Simulation summary

Crystal & Space group & System & Method & Remark & Highest Γ-point phonon frequency [cm^-1] & experiment \\
\hline
Y3ScO & #221 & - & HISS & without LO-TO splitting & 295 & - \\
TaWSe3Te & P3m1 & +3% biaxial strain in the (0001) plane, other dimensions held & r²SCAN+rVV10 & without LO-TO splitting & 280 & - \\
HfTe2 & #166 & - & rVV10 & without LO-TO splitting & 175 & - \\
InGaSb2 & #156 & - & DFT-r2SCAN & without LO-TO splitting & 207 & - \\
Sc2TiGeC & #123 & - & MACE-MPA-0 (machine-learned potential) & without LO-TO splitting & 480 & - \\
CdHgZn2Te4 & #82 & - & Stillinger-Weber (force field) & without LO-TO splitting & 264 & - \\
RhCu2In & #123 & uniaxial strain ε = -1.2% along [001] & SevenNet-l3i5 (machine-learned potential) & without LO-TO splitting & 196 & - \\
Cd3ZnSe4 & #115 & - & PET-MAD-S 1.6 (machine-learned potential) & without LO-TO splitting & 210 & - \\
Sn2PbSi & #156 & lattice fixed to that of Sn2GeSi & DFT-HSE06 & without LO-TO splitting & 485 & - \\
SiC & #8 & at 3 gigapascals & DFT-PBEsol & without LO-TO splitting & 1086 & SiC (3-layer polytype, F-43m) at ambient pressure: highest zone-centre phonon = 795 cm⁻¹ (Raman) \\
MgScIrPt & #216 & - & PET-OMAD-S (machine-learned potential) & without LO-TO splitting & 310 & - \\
D022 TiAl3 & #139 & - & EAM (force field) & doubtful: it relaxed to a cell whose proportions differ from the given one's by over 8%; without LO-TO splitting & 286 & - \\